Q: What does derived from the RPA on the volume (on r²SCAN's orbitals) give for AlPO₄ (I-4)?
A: The RPA mass density is 2.19 g cm⁻³.
As measured, AlPO4 (trigonal, P3121) has a density of 2.56 g/cm³ (single crystal, 298 K).

Q: What does HSEsol give for CsTaTe₃ (P6₃mc)?
A: The atomic volume is 35.4 Å³ per atom.

Q: What does DFT (r2SCAN) give for Mn₃Si (I4/mmm)?
A: The atomic volume is 12.0 Å³ per atom.
In experiments on Mn3Si (Fm-3m), the volume is 11.67 Å³/atom (diffraction).

Task: estimate the r²SCAN+rVV10 result for Au₂SbI (P-1).
Answer: computed Eg 0.00 eV